Within DFT (PBE), Mn2Ir4HgGe (R-3m) (-1.5% biaxial strain in the (0001) plane) is found to have a magnetic moment of 1.01 μB/atom.
Mn3FeNi12 (P4/mmm, tetragonal) (+1.5% biaxial strain in the (001) plane) was studied in DFT-LDA, where its magnetic moment equals 1.05 μB/atom.
Eu4Rh7Pb6 (Im-3m, cubic) was studied in PBE+U, where its magnetic moment equals 1.66 μB/atom.
Fe3Sn (P6_3/mmc, hexagonal) (spins alternating (0001) planes) was studied in DFT-LDA, where its magnetic moment equals 0.00 μB/atom. Experimentally, Fe3Sn (P63/mmc) has a net moment of 1.7 μB/atom (at 2 K, by SQUID magnetometry, on a single crystal).
Within DFT (PBE), NbWV2O8 (P2/m, monoclinic) (-1.5% uniaxial strain along [100]) is found to have a magnetic moment of 0.34 μB/atom.
ordered Mg1.5Cd1.5MnO4 (Pmm2, orthorhombic) was studied in DFT (r2SCAN) (remark: not the ground state), where its magnetic moment equals 0.62 μB/atom.
Within rev-vdW-DF2, Ta3VC4 (Pm-3m) (on the lattice of Hf3VC4) (remark: doubtful) is found to have a magnetic moment of 0.04 μB/atom.
Within DFT (PBEsol), CrTiN2 (P4/mmm) (+3.6% uniaxial strain along [001]) is found to have a magnetic moment of 0.60 μB/atom.